Simulation summary

At the PBEsol level, TiGa₃O₆ (R3, No. 146) shows a largest on-site spin moment of 0.587 Bohr magnetons and an alloy formation enthalpy from the R3̄c parent compounds Ga₂O₃ and Ti₂O₃ of 77.94 meV per atom.
According to r2SCAN, KCrS2 (R-3m) has a largest on-site spin moment of 3.097 Bohr magnetons. When it is measured, the ordered moment is 3.04 μB (for Cr, by neutron scattering).
At the r²SCAN+rVV10 level, NiPS3 (C2/m) shows a largest on-site spin moment of 1.411 Bohr magnetons. Measurements on it find an ordered moment of 1.05 μB (for Ni, by neutron diffraction).
According to r2SCAN, a nanosheet of NiGa₂S₄ (P3̄m1, No. 164) (1 layer) (remark: not the ground state) has a largest on-site spin moment of 1.386 Bohr magnetons.
According to r2SCAN, CaMn2Sb2 (P-3m1) (under -2.4% of biaxial strain in the (0001) plane (on the ordered crystal's own axes)) has a largest on-site spin moment of 4.002 Bohr magnetons. Experiment gives unstrained CaMn2Sb2 (trigonal CaAl2Si2-type, P-3m1) an ordered moment of 2.8 μB (for Mn, neutron diffraction).
At the PBEsol level, a (110) slab of CdO (about 9 Å thick, with Ni for the outermost Cd) shows a largest on-site spin moment of 0.671 Bohr magnetons.
At the SCAN level, a neutral P vacancy in K3P (P63/mmc) (24-atom cell) shows a largest on-site spin moment of 0.017 Bohr magnetons.
At the r2SCAN level, fluorine incorporated on the oxygen sublattice (FO) (4-fold site) in HfTiZr₂O₈ (Fmm2, No. 42) (1 in 16) (remark: doubtful: differences from other cells or methods may come from unequal k-meshes, smearings or other settings) shows a largest on-site spin moment of 0.653 Bohr magnetons.
At the HSE06 level, hexagonal BaCoO₃ shows a largest on-site spin moment of 0.923 Bohr magnetons. Measurements on it find an ordered moment of 0.53 μB (hexagonal, chains of face-sharing CoO6 octahedra, for Co, neutron powder diffraction).
At the r²SCAN+D3(BJ) level, a neutral Al-on-Se antisite in Al2SeS (P-6m2) (32-atom cell) shows a largest on-site spin moment of 0.066 Bohr magnetons.
At the rev-vdW-DF2 level, a nanosheet of Ni₃Cl₅Br (Cm, No. 8) (1 layer) shows a largest on-site spin moment of 1.424 Bohr magnetons.
At the LDA level, CsTlAgTiF₆ (F4̄3m, No. 216) shows a largest on-site spin moment of 0.555 Bohr magnetons.
At the HSE06 level, alpha-MnTe (P6₃/mmc, No. 194) (remark: not the ground state) shows a largest on-site spin moment of 4.436 Bohr magnetons. Experimentally, MnTe (P63/mmc) has an ordered moment of 5 μB (NiAs type, for Mn).
At the r²SCAN+rVV10 level, the (0 0 1) face of C2/c FeSiO₃ clinopyroxene (5.0 Å film) shows a largest on-site spin moment of 3.507 Bohr magnetons.
According to PBEsol, C15 CeAl₂ has a largest on-site spin moment of 0.593 Bohr magnetons. Experimentally, CeAl2 (Fd-3m) has an ordered moment of 0.8 μB (for Ce, approximate amplitude of sinusoidally modulated moment (spin density wave)).
At the r2SCAN level, titanium incorporated on the bismuth sublattice (TiBi) (site 2 of 2) in a sheet of GeBi₂Te₄ (1 in 8) shows a largest on-site spin moment of 0.783 Bohr magnetons.
According to r2SCAN, Co₃Zn₂O₈ (P6₃mc, No. 186) has a largest on-site spin moment of 0.682 Bohr magnetons.
According to HSE06, Mn₂P₂As₃Cl₃ (P31m, No. 157) has a largest on-site spin moment of 4.345 Bohr magnetons.
According to r2SCAN, CrTaO₄ (I4₁md, No. 109) has a largest on-site spin moment of 2.418 Bohr magnetons.
At the PBEsol level, the (1 0 0) face of K₄IrO₄ (I4/m, No. 87) (15.6 Å film) shows a largest on-site spin moment of 1.100 Bohr magnetons.
At the r2SCAN level, nitrogen incorporated on the oxygen sublattice (NO) in WO₃ (Pm3̄m, No. 221) (1 in 24) (remark: doubtful) shows a largest on-site spin moment of 0.560 Bohr magnetons.
According to PBE, MnSbS2Br (C2/m) has a largest on-site spin moment of 4.523 Bohr magnetons.
At the PBE level, a neutral missing strontium atom (VSr) in cubic SrTiO₃ (Pm3̄m, No. 221) (35-atom cell) shows a largest on-site spin moment of 0.104 Bohr magnetons.
According to AM05+U, FeAlO3 (R32) has a largest on-site spin moment of 4.232 Bohr magnetons.